Computed values

Mg6O4SeS in P-3m1
functional: PBE+D3(BJ)
density of states within about 0.4 eV of the Fermi level: 0.044 states/eV per atom

NaLiIr2O4 in P2/m, +1.2% biaxial strain in the (010) plane
functional: PBE
longest distance from Ir to its first shell of neighbours: 2.113 Å
strain normal to the (010) plane: -0.714 %

lithium niobite (LiNbO2), -3.6% uniaxial strain parallel to [0001]
functional: LDA
hole mass (harmonic mean over directions): 0.567 m_e

ordered Cd0.5Zn0.5O in P-4m2, no. 115, +1% (100) biaxial strain, out-of-plane dimension fixed
functional: PBEsol+SOC
calculated band gap: 0.0 eV

In2NP in P3m1, no. 156, +1.5% [1-100]/[0001] shear strain
functional: PET-MAD-S 1.6 (machine-learned potential)
lowest optical phonon at the zone centre (negative if imaginary): 69.14 cm⁻¹

FeLuNiO4 in R3m, no. 160
functional: PET-OMat-S (machine-learned potential)
shear modulus (Hill average): 53.96 GPa
Young's modulus (Hill average): 144.6 GPa
elastic constant C11: 224.0 GPa
elastic constant C12: 138.4 GPa
elastic constant C13: 107.8 GPa
elastic constant C33: 207.4 GPa

ordered Sc0.875In0.125N in P2/m, no. 10, +3% (001) biaxial strain
functional: PET-OMat-S+D3(BJ) (machine-learned potential)
volume: 12 Å³/atom

NbZr2Ta5Si4 in Cmm2
functional: PBEsol
energy of formation: -0.6 eV/atom

rutile O2Ti in P42/mnm, no. 136
functional: MACE-MPA-0 (machine-learned potential)
volume: 11 Å³/atom
expt.: volume 10.40 Å³/atom (diffraction)

BaMnPBi in I4/mmm
functional: PBE
energy of formation: -0.6 eV/atom

O6PbSrZr2 in P4/mmm, no. 123, cell parameters taken from SrCaZr2O6
functional: HSE06@PBE
calculated band gap: 4.5 eV

Al5CuMoW in P4/mmm, no. 123, +3% (110) biaxial strain
functional: EAM (force field)
energy relative to the unstrained cell: 12.37 meV/atom
mean in-plane stress, positive in tension: 3.780 GPa

CoGe in Pm-3m, no. 221
functional: PW91
net moment: 0.4 μB/atom

CsS3Ta in P63mc, no. 186, -1% (0001) biaxial strain
functional: rev-vdW-DF2
calculated band gap: 0.5 eV

CrWN2 in P-3m1
functional: PBE
remark: doubtful
density of states within about 0.4 eV of the Fermi level: 0.575 states/eV per atom
energy relative to the P63/mmc order: 49.47 meV/atom

Ba2InSbSe5 in Cmc21, no. 36, -1.5% (001) biaxial strain
functional: LDA
longest distance from Ba to its first shell of neighbours: 3.679 Å
strain normal to the (001) plane: 1.751 %

Ge2Ni3Pt2Si3 in P3m1, no. 156, external pressure of 3 GPa
functional: PET-OMat-S (machine-learned potential)
volume: 15 Å³/atom

ordered Sn0.2Si0.8 in R3m, no. 160, +2.4% (0001) biaxial strain
functional: PBEsol
remark: doubtful: the gap is so narrow that the bands may be crossed or inverted
calculated smallest direct gap: 0.058 eV

Fe4Ni in C2/m, no. 12, +1.5% (100) biaxial strain
functional: PBE
volume: 12 Å³/atom

PtRu3 in Imm2, no. 44
functional: PBEsol
energy of formation: 0.1 eV/atom

AlGa2InO6 in R3, no. 146
functional: HSE06
calculated smallest direct gap: 4.625 eV

TaSnSe4 in P2/m
functional: r²SCAN+D3(BJ)
density of states within about 0.2 eV of the Fermi level: 0.402 states/eV per atom

In2N5Sc2Y in C2/m, no. 12
functional: WC
calculated band gap: 1.4 eV

EuTe in Fm-3m, no. 225
functional: PBE
mean Fermi velocity: 1.660 10⁵ m/s
largest spin moment on one atom: 6.794 μB
expt.: ordered moment 6.94 μB (NaCl type, for Eu, extrapolated to 0 K)

2H β-GaSe
functional: LDA
bulk modulus: 32 GPa
expt.: GaSe (P-6m2): bulk modulus 35.5 GPa (synchrotron X-ray diffraction in a diamond anvil cell)

AuGd2Sb4 in P-4m2, no. 115
functional: PBEsol
volume: 26 Å³/atom

fcc Co, alternating spin-up and spin-down (111) planes
functional: LDA
density of states within about 0.4 eV of the Fermi level: 2.149 states/eV per atom
largest spin moment on one atom: 0.000 μB
expt.: Co (cubic close-packed (fcc), nanocrystalline, Fm-3m): ordered moment 1.8 μB (film, 21.6 nm, for Co, 300 K, SQUID magnetometry)

ZrTaSi2 in Pmmm
functional: AM05
density of states within about 0.2 eV of the Fermi level: 0.512 states/eV per atom
mean Fermi velocity: 5.819 10⁵ m/s

SnS2 in P63/mmc
functional: PBE+D3(BJ)
volume: 22 Å³/atom

BaNbO6SrZr in P4mm, no. 99
functional: PBE
volume: 14 Å³/atom

Ru2TaTi in Fm-3m, no. 225, external pressure of 6 GPa
functional: PBE
remark: without LO-TO splitting
top optical phonon: 223 cm-1

PbSi in F-43m, no. 216
functional: MS2
shear modulus (Hill average): 26.51 GPa
Young's modulus (Hill average): 67.25 GPa
elastic constant C11: 73.83 GPa
elastic constant C12: 35.67 GPa
elastic constant C44: 33.04 GPa